Calculated properties

compound	space group	system	experimental value	theory	remark	result
tetragonal InScYN3	I4mm, #107	-	-	DFT-PBEsol	-	C13 116.6 GPa; C33 285.3 GPa; C44 111.8 GPa; Poisson's ratio (Hill) 0.240; longitudinal acoustic velocity (polycrystalline average) 7.161 km/s; polycrystalline transverse sound velocity 4.186 km/s
cubic InRbCs2F6	Fm-3m, #225	-4.5% [111] uniaxial strain, lateral dimensions fixed	-	r2SCANh	-	calculated minimum direct band gap 7.871 eV
tetragonal ordered Ge0.125Si0.875	P-4m2, #115	-	-	DFT-PBEsol	-	θD from elastic constants 565.6 K
MgHfO3	R3c	-	-	DFT-HSE06	-	calculated electronic band gap 6.9 eV
Pd5PtGeSi2	Amm2	-	-	DFT-r2SCAN	-	N(E) within ~0.2 eV of EF 0.190 states/eV per atom
PbZnGeSe4	I-4	-	-	DFT-r2SCAN	-	ρ 5.264 g cm⁻³; ⟨dNN⟩ 2.477 Å; cell length a 5.540 Å; c-axis lattice parameter 13.59 Å; average distance from the Ge site to its 4 nearest neighbors 2.378 Å
hexagonal Co6MgGe6	P6/mmm, #191	uniaxial strain ∥ [11-20]: +1.2%	-	PET-OMAD-S (machine-learned potential)	-	E(ε) − E(0) 1.283 meV/atom; uniaxial tensile stress (negative in compression) 2.685 GPa
SbTe4	P4/mcc	-2.25% biaxial strain in the (001) plane	-	DFT-PBE	-	out-of-plane strain normal to (001) 1.586 %
hexagonal diamond Si	P63/mmc, #194	-	Si (Fd-3m): volume 20.02 Å³/atom (298 K, diffraction)	DFT-PBE	-	volume 20 Å³/atom
ordered MoTe1.5S0.5	-	ultrathin sheet	-	WC	-	calculated electronic band gap 1.0 eV
CoAl	R-3m	-	-	DFT-PBEsol	-	total magnetic moment per atom 0.7 Bohr magnetons per atom
orthorhombic Ti3NbO8	Pmm2, #25	(010) biaxial strain, ε∥ = +2.4%, ε⊥ = 0	-	DFT-PBE	-	E(ε) − E(0) 16.09 meV/atom; mean in-plane normal stress in the tension-positive convention 5.987 GPa
tetragonal Ta2NaKO6	P4/mmm, #123	ε_biax = -2.4% in the (110) plane	-	DFT-PBE	-	E(ε) − E(0) 19.01 meV/atom; mean in-plane normal stress in the tension-positive convention -10.02 GPa
WSTe	P1	-	-	HSE06+D3(BJ)	doubtful: it includes the strain energy of another functional's geometry	energy measured from that of the R3m ordering with an unlike-pair fraction of 40% -20.27 meV/atom
orthorhombic W3GeSi5	Fmm2, #42	under 12 GPa pressure	-	DFT-r2SCAN	-	volume 13 Å³/atom
layered hexagonal AlN	P63/mmc	+1.5% biaxial strain in the (10-10) plane	AlN (F-43m): highest zone-centre phonon 646 cm⁻¹ (film, infrared spectroscopic ellipsometry)	DFT-PBEsol	without LO-TO splitting	highest Γ-point phonon frequency 691 cm^-1